DFT results

Compound & Symmetry & System & Functional & Remark & Total magnetic moment per atom [Bohr magnetons per atom] & measured \\
\hline
Lu2CrAlO6 & P4/mmm, tetragonal & - & r2SCAN+SOC & not the ground state & 0.30 & - \\
VPt3 & P63/mmc, hexagonal & AFM, alternating (0001) planes & HSE06 & - & 0.00 & VPt3 (Pm-3m): saturation moment per atom = 0.025 μB (4.2 K, high-field magnetization to 150 kOe) \\
Ni3Fe & P63/mmc, hexagonal & - & LDA & - & 1.10 & Ni3Fe (Cu3Au type, Pm-3m): saturation moment per atom = 1.2 μB (0 K, ordered state) \\
TaCrIr6 & P4/mmm & - & LDA+SOC & - & 0.14 & - \\
Mn6SiGeC2 & I-42m, tetragonal & under biaxial strain of +3% in the (001) plane & HSE06 & doubtful: it relaxed to a cell whose proportions differ from the given one's by over 8% & 2.42 & - \\
HfMnSe4 & C2/m, monoclinic & - & r2SCAN & - & 0.51 & - \\
Gd3SnC & Pm-3m, cubic & - & PBEsol & - & 4.28 & - \\
AgMn2GaSe4 & I-42m & - & HSE06 & not the ground state & 1.25 & - \\
Ni5Ag3 & Fmmm & - & TM & - & 0.32 & - \\
Mn5In & Cmmm, orthorhombic & - & BEEF-vdW & doubtful & 0.53 & - \\
ZrFe5B2 & Immm, orthorhombic & - & MS-B86bl & - & 1.25 & - \\
NpPd2Si2 & I4/mmm & - & LDA & - & 0.00 & - \\